We ran MACE-MPA-0 (machine-learned potential) on MgCdZn2O4 (space group Cm) and found that its Voigt–Reuss–Hill shear modulus is 31.71 GPa and its Young's modulus (Voigt–Reuss–Hill average) is 86.52 GPa.

We ran r2SCAN on 6R-CaGe2 (space group R-3m) and found that its Voigt–Reuss–Hill shear modulus is 39.02 GPa, its Young's modulus (Voigt–Reuss–Hill average) is 95.19 GPa, its elastic tensor component C11 is 112.9 GPa, its elastic tensor component C12 is 33.01 GPa, its elastic tensor component C13 is 32.23 GPa and its elastic tensor component C33 is 91.34 GPa.

We ran MACE-MPA-0 (machine-learned potential) on Ca2ZrTiO6 (space group P4/mmm) and found that its Voigt–Reuss–Hill shear modulus is 85.80 GPa, its Young's modulus (Voigt–Reuss–Hill average) is 220.2 GPa, its elastic tensor component C11 is 280.6 GPa, its elastic tensor component C12 is 139.9 GPa, its elastic tensor component C13 is 89.26 GPa and its elastic tensor component C33 is 322.9 GPa.

When Ru2RhNiAl4 (space group R-3m) is calculated with PET-OMat-S (machine-learned potential), the Voigt–Reuss–Hill shear modulus is 109.2 GPa, the Young's modulus (Voigt–Reuss–Hill average) is 274.2 GPa, the elastic tensor component C11 is 335.7 GPa, the elastic tensor component C12 is 113.6 GPa, the elastic tensor component C13 is 109.1 GPa and the elastic tensor component C33 is 343.6 GPa.

When ordered ZnSe0.75Te0.25 (space group P3m1) is calculated with SevenNet-l3i5 (machine-learned potential), the Voigt–Reuss–Hill shear modulus is 18.46 GPa, the Young's modulus (Voigt–Reuss–Hill average) is 49.48 GPa, the elastic tensor component C11 is 75.10 GPa, the elastic tensor component C12 is 42.86 GPa, the elastic tensor component C13 is 32.55 GPa and the elastic tensor component C33 is 99.96 GPa.

When AuCu5Sn6 (space group P-3m1) is calculated with PET-OMat-S (machine-learned potential), the Voigt–Reuss–Hill shear modulus is 28.02 GPa, the Young's modulus (Voigt–Reuss–Hill average) is 74.45 GPa, the elastic tensor component C11 is 104.2 GPa, the elastic tensor component C12 is 62.69 GPa, the elastic tensor component C13 is 51.43 GPa and the elastic tensor component C33 is 111.5 GPa.

When cubic dimagnesium stannide is calculated with PET-OMat-S (machine-learned potential), the Voigt–Reuss–Hill shear modulus is 18.48 GPa, the Young's modulus (Voigt–Reuss–Hill average) is 47.64 GPa, the elastic tensor component C11 is 59.71 GPa, the elastic tensor component C12 is 26.61 GPa, the elastic tensor component C44 is 19.89 GPa and the ν_VRH is 0.289. In experiments on it, the shear modulus is 34.2 GPa (Voigt average from measured stiffnesses), the C11 is 82.4 GPa, the C12 is 20.8 GPa and the C44 is 36.6 GPa.

We ran PBE on half-Heusler LuNiSb and found that its Voigt–Reuss–Hill shear modulus is 60.26 GPa, its Young's modulus (Voigt–Reuss–Hill average) is 149.3 GPa, its elastic tensor component C11 is 185.5 GPa, its elastic tensor component C12 is 50.46 GPa and its elastic tensor component C44 is 55.85 GPa.

When copper aluminum dioxide (CuAlO2) (space group R3m) is calculated with MACE-MPA-0 (machine-learned potential), the Voigt–Reuss–Hill shear modulus is 32.78 GPa, the Young's modulus (Voigt–Reuss–Hill average) is 89.57 GPa, the elastic tensor component C11 is 202.6 GPa, the elastic tensor component C12 is 109.7 GPa, the elastic tensor component C13 is 80.66 GPa and the elastic tensor component C33 is 116.3 GPa.

When TiCuW2 (space group R3m) is calculated with EAM (force field), the Voigt–Reuss–Hill shear modulus is 45.49 GPa, the Young's modulus (Voigt–Reuss–Hill average) is 121.3 GPa, the elastic tensor component C11 is 210.8 GPa, the elastic tensor component C12 is 94.43 GPa, the elastic tensor component C13 is 69.51 GPa and the elastic tensor component C33 is 207.5 GPa.

When 6H-cadmium diiodide (space group P3m1) is calculated with r²SCAN+rVV10, the Voigt–Reuss–Hill shear modulus is 9.38 GPa, the Young's modulus (Voigt–Reuss–Hill average) is 24.10 GPa and the ΔE relative to R-3m is 0.07 meV atom⁻¹. Measurements on CdI2 (CdI2 type, P-3m1) find a shear modulus of 8.51 GPa (298 K, Hill average of single-crystal elastic constants, Brillouin scattering).

When GeSc2Te4 (space group R-3m) is calculated with rVV10, the Voigt–Reuss–Hill shear modulus is 19.36 GPa, the Young's modulus (Voigt–Reuss–Hill average) is 48.81 GPa, the elastic tensor component C11 is 71.87 GPa, the elastic tensor component C12 is 19.90 GPa and the elastic tensor component C13 is 18.63 GPa.

We ran SevenNet-0 (machine-learned potential) on Mn2PtPd (space group Pmmm) (remark: not the ground state) and found that its Voigt–Reuss–Hill shear modulus is 38.51 GPa, its Young's modulus (Voigt–Reuss–Hill average) is 107.4 GPa, its ν_VRH is 0.394, its longitudinal sound velocity vl (polycrystalline) is 4.432 km/s, its shear sound speed (polycrystalline) is 1.853 km/s and its θD from elastic constants is 251.8 K.

We ran Tersoff (force field) on SiGe (space group P3m1) and found that its Voigt–Reuss–Hill shear modulus is 56.24 GPa, its Young's modulus (Voigt–Reuss–Hill average) is 138.6 GPa, its elastic tensor component C11 is 169.1 GPa, its elastic tensor component C12 is 50.17 GPa, its elastic tensor component C13 is 40.49 GPa and its elastic tensor component C33 is 176.2 GPa.

When Mg2YCP (space group P4mm) is calculated with PET-OMAD-S (machine-learned potential), the Voigt–Reuss–Hill shear modulus is 50.61 GPa, the Young's modulus (Voigt–Reuss–Hill average) is 125.1 GPa, the elastic tensor component C11 is 188.6 GPa, the elastic tensor component C12 is 33.71 GPa, the elastic tensor component C13 is 57.55 GPa and the elastic tensor component C33 is 81.49 GPa.

When Cs2InTiH6 (space group Fm-3m) is calculated with MACE-MPA-0 (machine-learned potential), the Voigt–Reuss–Hill shear modulus is 17.81 GPa, the Young's modulus (Voigt–Reuss–Hill average) is 42.39 GPa, the elastic tensor component C11 is 53.02 GPa, the elastic tensor component C12 is 7.67 GPa, the elastic tensor component C44 is 15.15 GPa and the ν_VRH is 0.190.

When rock-salt stannous sulfide (space group Fm-3m) is calculated with PBE, the Voigt–Reuss–Hill shear modulus is 32.73 GPa, the Young's modulus (Voigt–Reuss–Hill average) is 81.63 GPa, the elastic tensor component C11 is 132.0 GPa, the elastic tensor component C12 is 14.65 GPa, the elastic tensor component C44 is 21.67 GPa and the ν_VRH is 0.247. In experiments on SnS (Pnma), the shear modulus is 23.11 GPa (polycrystal, 97% dense, ultrasonic speeds), the Young's modulus is 39.6 GPa (ultrasonic pulse echo) and the Poisson's ratio is 0.37 (ultrasonic pulse echo).

When HfZr2TiN4 (space group Cmme) is calculated with PET-MAD-S 1.6 (machine-learned potential), the Voigt–Reuss–Hill shear modulus is 135.1 GPa, the Young's modulus (Voigt–Reuss–Hill average) is 336.6 GPa, the frequency of the highest optical mode at Γ in the computed cell is 563.0 cm⁻¹ and the energy relative to the ordered I4/mmm structure is -5.975 meV atom⁻¹.

We ran SevenNet-l3i5 (machine-learned potential) on PbGe (space group P6_3mc) (on the lattice of SnGe) and found that its Voigt–Reuss–Hill shear modulus is 5.20 GPa, its Young's modulus (Voigt–Reuss–Hill average) is 15.34 GPa, its elastic tensor component C11 is 102.5 GPa, its elastic tensor component C12 is 92.82 GPa, its elastic tensor component C13 is 97.32 GPa and its elastic tensor component C33 is 111.9 GPa.

When KMgP (space group P4/nmm) is calculated with PW91, the Voigt–Reuss–Hill shear modulus is 20.87 GPa, the Young's modulus (Voigt–Reuss–Hill average) is 51.16 GPa, the elastic tensor component C11 is 76.17 GPa, the elastic tensor component C12 is 10.58 GPa and the elastic tensor component C13 is 17.17 GPa.

When wurtzite CdTe (space group P63mc) (started as Cmc21) is calculated with Stillinger-Weber (force field), the Voigt–Reuss–Hill shear modulus is 15.35 GPa, the Young's modulus (Voigt–Reuss–Hill average) is 38.93 GPa, the elastic tensor component C11 is 49.44 GPa, the elastic tensor component C12 is 18.43 GPa, the elastic tensor component C13 is 16.21 GPa and the elastic tensor component C33 is 51.68 GPa. When CdTe (F-43m) is measured, the shear modulus is 14.2 GPa. When CdTe (zincblende, F-43m) is measured, the Young's modulus is 37 GPa.

We ran PET-MAD-S 1.6 (machine-learned potential) on Sn2NF4Cl (space group Pmmm) and found that its Voigt–Reuss–Hill shear modulus is 31.40 GPa and its Young's modulus (Voigt–Reuss–Hill average) is 83.02 GPa.

We ran SevenNet-0 (machine-learned potential) on Ga8P3As2Sb3 (space group Pm) and found that its Voigt–Reuss–Hill shear modulus is 21.00 GPa and its Young's modulus (Voigt–Reuss–Hill average) is 55.65 GPa.

When barium aluminum tantalate (Ba2AlTaO6) (space group P4/mmm) is calculated with PET-OMat-S (machine-learned potential), the Voigt–Reuss–Hill shear modulus is 100.5 GPa, the Young's modulus (Voigt–Reuss–Hill average) is 247.3 GPa, the elastic tensor component C11 is 296.7 GPa, the elastic tensor component C12 is 94.79 GPa, the elastic tensor component C13 is 104.4 GPa and the elastic tensor component C33 is 196.0 GPa.